Formula; Symmetry; Case; Theory; Remark; Result; experiment
tetragonal F6KRb2Sc; -; -; SevenNet-l3i5 (machine-learned potential); -; volume 19.1 Å³ per atom; volume 18.27 Å³/atom (240 K, diffraction)
rhombohedral ordered InTe0.5Se0.5; R3m; -; HSE; -; calculated smallest direct gap 0.672 eV; -
trigonal In2NP; P-3m1; -; WC; doubtful; mean Fermi velocity 6.667 10⁵ m/s; -
SnGeF8; C2/m; +1% uniaxial strain along [010]; PBE+D3(BJ); -; "longest distance from Sn to its first shell of neighbours 2.084 Å; mean transverse strain -0.049 %"; -